Computed values

formula, space group, case, method, remark, result, experiment
alpha-SnSe, #62, "two-dimensional crystal, 3 layers", HSE06@PBE, -, CBM depth below vacuum 3.44 eV, "SnSe (orthorhombic (GeS-type, Pnma)): electron affinity 4.03 eV ((100) face, photoemission plus optical absorption)"
Na3LiInVO6, #1, -, PET-OMAD-S+D3(BJ) (machine-learned potential), -, volume per atom 13.9 Å^3/atom, -
(11-20)-oriented Mg2SSe surface, #156, 8.3 Å film, DFT (PBE), -, ⟨dNN⟩ 2.441 Å; vertical distance between the film's topmost and bottommost nuclei 6.771 Å; smallest interatomic separation 2.371 Å, -
(100)-oriented chalcostibite CuSbS2 surface, -, 6.0 Å film, DFT (PBEsol), -, CBM depth below vacuum 4.76 eV, CuSbS2 (Pnma): electron affinity 3.43 eV (XPS)
(11-20)-oriented Mg2AsCl surface, #160, 8.7 Å film, SCAN, -, CBM depth below vacuum 4.22 eV, -
(001)-oriented α-cristobalite-like CO2 surface, -, 7.0 Å film, DFT (r2SCAN), -, ionization potential 9.57 eV, -
TaSn3Se8, -, "niobium dopant on a tin site (NbSn) (site 1 of 2) in a sheet, 1 in 6", DFT (PBEsol), -, density of states N(E) averaged over approximately EF ± 0.4 eV 0.302 states/eV per atom, -
(001)-oriented Ta2NbC3 surface, #71, 4.7 Å film, DFT (PBE), -, density of states N(E) averaged over approximately EF ± 0.2 eV 0.703 states/eV per atom, -
(11-20)-oriented NaYF4 surface, #166, 7.9 Å film, SCAN, doubtful: it includes the strain energy of another functional's geometry, surface energy per unit area 0.58 J m⁻², -
TaSnSe4, P-3m1, "As substituting for Se (next to 3 Ta), 25% As", vdW-DF2, -, density of states N(E) averaged over approximately EF ± 0.4 eV 0.288 states/eV per atom, -
MnNiTe2, #160, "two-dimensional crystal, 4 layers", rev-vdW-DF2, -, density of states N(E) averaged over approximately EF ± 0.2 eV 0.489 states/eV per atom; electron spin polarization in an energy window around EF 34.28 %; max. atomic spin moment ms 3.287 Bohr magnetons, -
(110)-oriented NbC surface, #216, 3.4 Å film, DFT (PBE), -, work function 4.23 eV, NbC (Fm-3m): work function 4.1 eV
(010)-oriented In3PAsSb surface, #8, 8.7 Å film, DFT (PBE), -, ionization potential 4.86 eV, -
VWO5, #51, -, DFT (PBE), -, calculated density 6.288 g/cm³; ⟨dNN⟩ 1.853 Å; lattice constant a 7.459 Å; lattice parameter b 3.736 Å; c-axis length 5.967 Å; average distance d_avg from V to the 4 nearest atoms 1.833 Å, -
GeSb2Se2Te2, #160, "two-dimensional crystal, 1 layer", DFT (r2SCAN), doubtful, CBM depth below vacuum 4.54 eV, -
(100)-oriented BaFe2P2 surface, #139, 7.6 Å film, PET-OMat-S (machine-learned potential), -, surface energy per unit area 1.29 J m⁻², -